First-principles data

Formula & Symmetry & System & experimental value & Functional & Average volume per atom [Å³ per atom] \\
\hline
ordered W0.5Mo0.5Se2 & P-6m2 & - & - & PBE+D3(BJ) & 19.8 \\
Sc3GaO6 & R3 & - & - & PBEsol & 11.1 \\
2H-WSe2 & - & - & volume 20.15 Å³/atom (diffraction) & r²SCAN+rVV10 & 20.7 \\
AgCrO2 & C2/m & +0.75% (010) biaxial strain & unstrained AgCrO2 (R-3m): volume 11.90 Å³/atom (diffraction) & SevenNet-l3i5 (machine-learned potential) & 12.7 \\
TaMo2 & Fmmm & - & - & PBE & 16.5 \\
Si-XII & - & +0.5% (0001) biaxial strain & unstrained Si (Fd-3m): volume 20.02 Å³/atom (298 K, diffraction) & PBEsol & 17.9 \\
ordered Cd0.5Hg0.5Se & P-4m2 & - & - & PBEsol & 28.6 \\
4H-SiC & P63mc & 12 GPa, starting geometry P63mc (variant 1) & SiC (24-layer polytype, R3m) at ambient pressure: volume 10.37 Å³/atom (diffraction) & PET-OMat-S (machine-learned potential) & 10.0 \\
Ti3Ru5 & Im-3m & - & - & PBEsol & 14.0 \\
ordered Hg0.8Zn0.2Se0.2Te0.8 & R3m & - & - & r²SCAN+D3(BJ) & 32.3 \\
LuFeO3 & P63cm & - & LuFeO3 (Pnma): volume 10.94 Å³/atom (diffraction) & CHGNet 0.3.0 (machine-learned potential) & 12.3 \\
ZrTiN2 & P4/mmm & - & - & PBE & 11.0 \\